DFT results

PBEsol gives RuNbO4 (space group Cmmm) a unit cell dimension a of 6.491 Å, a cell length b of 6.592 Å, a lattice parameter c of 3.093 Å, a ρ of 6.473 g/cm³ and a ⟨dNN⟩ of 1.996 Å.
PBEsol gives GaO6Pb2V (space group P4/mmm) a unit cell dimension a of 3.863 Å, a lattice parameter c of 7.791 Å, a ρ of 9.012 g/cm³ and a ⟨dNN⟩ of 2.046 Å.
PBEsol predicts that Pb4S4SnTe (space group R3m) has a unit cell dimension a of 4.228 Å, a lattice parameter c of 51.69 Å, a ρ of 7.491 g/cm³, a ⟨dNN⟩ of 2.952 Å, a smallest first-neighbour distance of sulfur of 2.876 Å and a maximum first-shell bond length around sulfur of 2.980 Å.
PBE+D3(BJ) gives TaMoS4 (space group P-6m2) (-1% biaxial strain in the (0001) plane) a unit cell dimension a of 3.194 Å, a lattice parameter c of 12.03 Å, a ρ of 6.329 g/cm³, a ⟨dNN⟩ of 2.426 Å, a smallest first-neighbour distance of tantalum of 2.444 Å and a maximum first-shell bond length around tantalum of 2.444 Å.
PBE gives ilmenite BiNaO3 (space group R-3) (at 1.5 GPa) a unit cell dimension a of 5.646 Å, a lattice parameter c of 16.00 Å, a ρ of 6.317 g/cm³, a ⟨dNN⟩ of 2.169 Å, a smallest first-neighbour distance of bismuth of 2.122 Å and a maximum first-shell bond length around bismuth of 2.176 Å. Experiment gives BiNaO3 (R-3) at ambient pressure a = 5.56, c = 16.02 Å (diffraction) and a density of 6.5 g/cm³ (given as relative density).
PBE gives Cu3TeS3Cl (space group R3m) a unit cell dimension a of 7.438 Å, a lattice parameter c of 10.33 Å, a ρ of 4.527 g/cm³, a ⟨dNN⟩ of 2.332 Å, a smallest first-neighbour distance of chlorine of 2.465 Å and a maximum first-shell bond length around chlorine of 2.465 Å. In experiments on it, a = 7.361, c = 10.401 Å (293 K, diffraction).
PBE gives GaBP2 (space group R3m) (+0.8% biaxial strain in the (0001) plane) a unit cell dimension a of 3.574 Å, a lattice parameter c of 17.69 Å, a ρ of 3.628 g/cm³, a ⟨dNN⟩ of 2.089 Å, a smallest first-neighbour distance of gallium of 2.276 Å and a maximum first-shell bond length around gallium of 2.361 Å.
PBE+D3(BJ) gives In2SeTe (space group Cm) a unit cell dimension a of 12.10 Å, a cell length b of 4.297 Å, a lattice parameter c of 18.33 Å, a ρ of 6.396 g/cm³, a ⟨dNN⟩ of 2.765 Å and a ∠(a, c) of the conventional cell of 108.1 °.
PBE predicts that Pb2TiSnO6 (space group I4mm) (at 1.5 GPa) has a unit cell dimension a of 5.490 Å, a lattice parameter c of 9.598 Å, a ρ of 7.772 g/cm³, a ⟨dNN⟩ of 2.037 Å, a smallest first-neighbour distance of oxygen of 1.743 Å and a maximum first-shell bond length around oxygen of 2.063 Å.
PBEsol predicts that rhombohedral BaO3Ti has a unit cell dimension a of 5.650 Å, a lattice parameter c of 6.941 Å, a ρ of 6.054 g/cm³ and a ⟨dNN⟩ of 2.068 Å. Measurements on it find a = 5.656, c = 6.951 Å (rhombohedral, hexagonal axes). Measurements on BaO3Ti (P4mm) find a density of 6.017 g/cm³ (theoretical (fully dense) density).
PBEsol gives Al2CS (space group P3m1) (-1.6% biaxial strain in the (11-20) plane) a unit cell dimension a of 3.401 Å, a lattice parameter c of 5.930 Å, a ρ of 2.708 g/cm³, a ⟨dNN⟩ of 2.023 Å, a smallest first-neighbour distance of aluminum of 1.897 Å and a maximum first-shell bond length around aluminum of 2.009 Å.
rev-vdW-DF2 predicts that As5B3In2 (space group Fmm2) (at 0.5 GPa) has a unit cell dimension a of 6.745 Å, a cell length b of 18.90 Å, a lattice parameter c of 6.561 Å, a ρ of 5.057 g/cm³, a ⟨dNN⟩ of 2.080 Å and an average As-site bond length (first coordination sphere) of 2.000 Å.
PBEsol predicts that N5Ti3V2 (space group R-3m) (at 15 GPa) has a unit cell dimension a of 2.898 Å, a lattice parameter c of 35.35 Å, a ρ of 6.112 g/cm³ and a ⟨dNN⟩ of 2.040 Å.
PBE gives Si2GeSn (space group R3m) (+1% uniaxial strain along [0001]) a unit cell dimension a of 4.106 Å, a lattice parameter c of 20.55 Å, a ρ of 4.109 g/cm³, a ⟨dNN⟩ of 2.483 Å, a smallest first-neighbour distance of germanium of 2.430 Å and a maximum first-shell bond length around germanium of 2.597 Å.
rev-vdW-DF2 gives graphite (C) (space group P63/mmc) (+2% biaxial strain in the (0001) plane) a unit cell dimension a of 2.518 Å, a lattice parameter c of 6.649 Å, a ρ of 2.186 g/cm³, a ⟨dNN⟩ of 1.454 Å, a smallest first-neighbour distance of carbon of 1.454 Å and a maximum first-shell bond length around carbon of 1.454 Å. When unstrained C (graphite, P63/mmc) is measured, the density is 2.25 g/cm³ (fibre). When unstrained C (hexagonal, P63/mmc) is measured, a = 2.46, c = 6.7 Å.
PBEsol predicts that Hf3O8Ti (space group Immm) (-1.5% uniaxial strain along [100]) has a unit cell dimension a of 6.182 Å, a cell length b of 6.764 Å, a lattice parameter c of 6.759 Å, a ρ of 8.359 g/cm³, a ⟨dNN⟩ of 2.004 Å and a smallest first-neighbour distance of titanium of 1.958 Å.